Simulation summary

GGA-PBEsol run on Ba₅Al₆ (#187), substitutional Ca impurity at the Ba site (16-fold site), 1/15 substitution finished: DOS near E_F (about ±0.4 eV) = 0.681 states/eV per atom
HSE06 hybrid DFT run on ordered In₀.₇₅Al₀.₂₅Sb (#156), (11-20)-oriented surface, 6.8 Å slab finished: valence band maximum below the vacuum level = 5.32 eV
HSE06 hybrid DFT run on magnesium scandium selenide (MgSc₂Se₄) (#111) finished: theoretical band gap = 3.18 eV; vs experimental value: MgSc2Se4 (Fd-3m): optical gap 2.3 eV (a weak edge, below a stronger one near 2.8 eV, at 295 K, from a Tauc plot of absorption, on a powder)
r²SCAN+D3(BJ) run on ZrSn2S2Se4 (C2/m), sheet, 2 layers finished: theoretical band gap = 0.59 eV
HSE06 hybrid DFT run on PtPd3Ag2, (001) film, about 8 Å thick (on the ordered crystal's own axes) finished: E_vac − E_F = 4.81 eV
GGA-PBEsol run on SrPd₂Al (#59), (010)-oriented surface, 6.9 Å slab finished: surface formation energy = 1.18 J m-2
r²SCAN+SOC run on Zr₃GeN₂ (#194), substitutional Mo impurity at the Zr site (3-fold site), 1/18 substitution (remark: doubtful: it includes the strain energy of another functional's geometry) finished: substitution energy E_sub = 2.14 eV
MACE-MPA-0 (machine-learned potential) run on Sc₆CuTe₂ (#189) finished: bulk elastic modulus = 67 GPa